DFT results

* ZnAuNi (P2_1/m): r2SCAN V/N 13.8 Å^3/atom
* TaVIr2Ge2 (Pm): r2SCAN V/N 17.1 Å^3/atom
* Hf3SrAs4 (P6_3/mmc): r2SCAN V/N 21.9 Å^3/atom
* Rb2PdI3F (Amm2): r2SCAN+rVV10 V/N 34.5 Å^3/atom
* Tl2NiC4N4 (P2_1/c): r2SCAN V/N 18.2 Å^3/atom [observed: volume = 18.55 Å³/atom (293 K, diffraction)]
* PtPd6Fe2 (P2_1/c): r2SCAN V/N 14.7 Å^3/atom
* LiInSe2O8 (C2/m): r2SCAN V/N 12.9 Å^3/atom
* CdLaKO3 (P2_1/m): r2SCAN V/N 16.1 Å^3/atom